With DFT (LDA), we obtain for GaB2As2Sb (P3m1, no. 156) an E_f of 0.17 eV/atom. With GFN1-xTB (tight binding), we obtain for Ru (at 8 GPa) a cell volume per atom of 13.6 Å3/atom. In experiments on Ru (P63/mmc) at ambient pressure, the volume is 13.57 Å³/atom (diffraction). With SevenNet-0 (machine-learned potential), we obtain for TaC (P-62m, no. 189) an elastic tensor component C44 of 95.11 GPa. Calculations on CsNiCl3-type CsCdBr3 (+0.5% uniaxial strain along [0001]) with DFT-PBEsol (remark: doubtful) yield a harmonic mean of the directional hole effective masses of 0.924 m_e. With WC, we obtain for a sheet of Zr2TaTiSe8 (remark: doubtful) an E_vac − EF of 5.12 eV. With HSE06@PBE, we obtain for Mg2Hg2S3Se (P3m1, no. 156) a calculated minimum direct band gap of 0.979 eV. With PET-MAD-S 1.6 (machine-learned potential), we obtain for AgCu2Au (P3m1) (+1.2% biaxial strain in the (10-10) plane) a cell volume per atom of 15.0 Å3/atom. With DFT-PBE, we obtain for Na4IrO4 (I4/m, no. 87) (at 10 GPa) a calculated electronic band gap of 0.00 eV. With DFT-PBEsol, we obtain for Y2ScInN4 (P2/m, no. 10) (-1.5% biaxial strain in the (010) plane) (remark: doubtful) a static relative permittivity of 58.6. Calculations on In2AsSb (P3m1) with DFT (r2SCAN) yield a cell volume per atom of 31.8 Å3/atom. Calculations on cubic BaF2 with PW91 (remark: without LO-TO splitting) yield a highest optical phonon frequency at Γ of 236 1/cm. Experimentally, BaF2 (Fm-3m) has a highest zone-centre phonon of 240.9 cm⁻¹ (fluorite, single crystal, 300 K, Raman spectroscopy). Calculations on RhCuAl4 (P4/mmm, no. 123) with DFT (LDA) (remark: doubtful: it includes the strain energy of another functional's geometry) yield an E_f of -0.37 eV/atom. With PBE+U, we obtain for Li5CoF8 (R-3m, no. 166) a unit-cell parameter a of 5.837 Å and a lattice parameter c of 14.69 Å. With DFT-PBE, we obtain for LiAlO2 (R-3m, no. 166) (remark: doubtful: the cell is unstable against strain in DFT) an elastic tensor component C11 of 270.1 GPa, an elastic tensor component C12 of 73.15 GPa, an elastic tensor component C13 of 22.41 GPa, an elastic tensor component C33 of 403.7 GPa and an elastic tensor component C44 of -38.95 GPa. Calculations on TaMo2N3 (P-3m1, no. 164) (-1.5% biaxial strain in the (10-10) plane) with DFT-PBEsol yield a density of states N(E) averaged over approximately EF ± 0.4 eV of 0.404 states/eV per atom, an energy difference ΔE with respect to the unstrained lattice of 10.10 meV/atom and an average in-plane stress (σxx + σyy)/2 (tensile > 0) of -11.01 GPa. With GFN1-xTB (tight binding), we obtain for 2H-SiC (started as wurtzite) a cell volume per atom of 11.3 Å3/atom. As measured, it has a volume of 10.34 Å³/atom (diffraction). With PBE0@PBE, we obtain for Sn3GeO8 (Pmmm, no. 47) (+0.75% shear strain between [001] and [010]) a calculated minimum direct band gap of 2.859 eV. Calculations on Pt8Ge3Si5 (Pm) with PET-MAD-S 1.6 (machine-learned potential) yield a cell volume per atom of 15.6 Å3/atom. Calculations on Pb2HfO4 (I4/mmm, no. 139) (at 4 GPa) with DFT-PBE (remark: without LO-TO splitting) yield a highest optical phonon frequency at Γ of 584 1/cm. With DFT-PBE, we obtain for TaW3Si8 (C2/m) an E_f of -0.35 eV/atom. With optB88-vdW, we obtain for Mo3ReS8 (Pmm2, no. 25) (-0.5% uniaxial strain along [100]) a calculated electronic band gap of 0.00 eV. With revPBE, we obtain for fluorite-type MgF2 a harmonic mean of the directional hole effective masses of 2.158 m_e. Calculations on Zn2CdO3 (Cmc21, no. 36) (+1% biaxial strain in the (001) plane) with DFT-PBE yield a wavenumber of the lowest-lying optical phonon at the Brillouin zone centre (negative if imaginary) of 74.71 1/cm. Calculations on MnVS4 (Cmmm, no. 65) with DFT (LDA) yield a net magnetic moment μ of 0.22 μB/atom. With DFT-PBEsol, we obtain for SnSi3O8 (P3m1, no. 156) an electron band mass of 0.77 m_e. Calculations on TiSn2S3Se3 (P3m1, no. 156) with SevenNet-l3i5+D3(BJ) (machine-learned potential) (remark: without LO-TO splitting) yield a highest optical phonon frequency at Γ of 317 1/cm. With SevenNet-0 (machine-learned potential), we obtain for GaBP2 (P3m1, no. 156) (remark: without LO-TO splitting) a highest optical phonon frequency at Γ of 600 1/cm. With CHGNet 0.3.0 (machine-learned potential), we obtain for Be5Pd (F-43m, no. 216) a G_VRH of 47.87 GPa, a modulus of elasticity (Hill average) of 126.0 GPa, an elastic tensor component C11 of 177.1 GPa, an elastic tensor component C12 of 82.75 GPa, an elastic tensor component C44 of 48.33 GPa and a polycrystalline Poisson's ratio ν (Hill average) of 0.316. Calculations on orthorhombic perovskite BaTiO3 with SevenNet-l3i5 (machine-learned potential) (remark: without LO-TO splitting) yield a highest optical phonon frequency at Γ of 553 1/cm. When it is measured, the highest zone-centre phonon is 532 cm⁻¹ (Raman scattering). With LAK, we obtain for Pd5InAs (P4/mmm, no. 123) a density of states N(E) averaged over approximately EF ± 0.2 eV of 0.158 states/eV per atom. With DFT-PBEsol, we obtain for TaNb3P4 (C2, no. 5) a shortest center-to-vertex distance in the P coordination polyhedron of 2.512 Å and a longest P bond length in the first coordination shell of 2.525 Å. With rev-vdW-DF2, we obtain for Ge6S3SeTe2 (C2/m, no. 12) an E_f of -0.29 eV/atom.